DFT results

At the r²SCAN level, Ba5CAs2 (P-1) shows a density of 4.76 g/cm³, an energy above competing phases of 105 meV/atom, a cohesive energy of 3.71 eV/atom and a states at Fermi level of 0.28 per eV per atom.
According to r²SCAN, AgMoSi$_{2}$ (No. 129) has a formation energy of -0.30 eV per atom.
At the r²SCAN+U level, V$_{2}$Sr$_{2}$O$_{5}$ (No. 40) shows a volume of 13.7 Å³ per atom.
According to HSE06, Ba2ThZr4N8 (I4/mmm) has a calculated band gap of 0.98 eV.
At the r²SCAN level, Mn$_{2}$BaP$_{2}$ (No. 139) shows a bulk modulus of 55 GPa.
According to r²SCAN, CuZr2O5 (P212121) has a density of 5.50 g/cm³, an energy above competing phases of 127 meV/atom and a cohesive energy of 6.56 eV/atom.
According to r²SCAN, NbPO$_{5}$(111) surface (No. 5) has a surface energy of 0.36 J/m².
At the r²SCAN level, KMnF6 (R-3) shows a volume of 13.6 Å³ per atom.
At the G₀W₀@r²SCAN level, SbI2Cl (P-1) (start: r²SCAN, carriers: both) shows a hole mass by G0W0, in the heaviest direction of 8.03 mₑ, an assured density-of-states mass of the holes by G0W0 of 2.56 mₑ, a complexity factor of the holes by G0W0 of 3.1 and an assured complexity factor of the holes by G0W0 of 2.7.
According to r²SCAN+DMFT at 600 K with a fixed double counting, TaRu7 (P-6m2) has a magnetic ions' share of the states at the poorer edge of the gap by DMFT, taken as 0 if there is no gap or a wide band sets it of 0.00 %.
At the r²SCAN level, Fe$_{3}$Ge(221) surface (No. 221) shows a work function of 4.30 eV.
At the r²SCAN level, Mn7Pd9 (I4/mmm) shows a net magnetic moment of 0.28 μB per atom.
At the r²SCAN level, Ba2Sc2Se5 (C2/m) shows a formation energy of -2.11 eV per atom.
At the r²SCAN+rVV10 level, CuBi$_{2}$YO$_{6}$ (No. 10) (NM calculation) shows a formation energy of -1.84 eV per atom.
At the r²SCAN+rVV10 level, the (114) surface of Ba2Zn2Be2Mn2As2Te5 (I-4m2) shows a surface energy of 0.88 J/m².
At the r²SCAN level, Fe3CoGe4 (R3) shows a shear modulus of 77 GPa and a Young's modulus of 193 GPa.
At the r²SCAN level, Fe7Co8In (Pm-3m) shows a net magnetic moment of 2.16 μB per atom.
According to r²SCAN, GaVSi$_{2}$ (No. 2) has a volume of 14.4 Å³ per atom.
At the an optimally tuned hybrid (PBE-based) level, GaZn$_{2}$AgS$_{4}$ (No. 31) shows a tuned share of exact exchange at short range of 29.8 % and a spread of the Wannier function that it's tuned on of 2.09 Å².
At the HSE06 level, Mg$_{2}$Si$_{2}$AsP$_{3}$ (No. 5) shows a calculated band gap of 1.93 eV.
At the r²SCAN+rVV10 level, B-Ta2O5 (C2/c) (no spin) shows a calculated least direct gap of 3.89 eV. Experiment gives Ta2O5 (Amm2) a band gap of 4.0 eV (powder, diffuse reflectance).
According to r²SCAN, SnV$_{3}$C (No. 221) has a largest atomic moment of 1.24 μB, a magnetisation of 0.38 T, a size of the spin polarisation at Fermi level of 24 % and a lead of parallel spins over the best other order of -21 meV per magnetic atom.
According to AFQMC on cohesion (against r²SCAN), AgSbO$_{3}$ (No. 12) has a correction by AFQMC to the cohesive energy of -0.03 eV per atom.
At the r²SCAN level, PbSi$_{6}$ (No. 164) shows a formation energy of 0.02 eV per atom.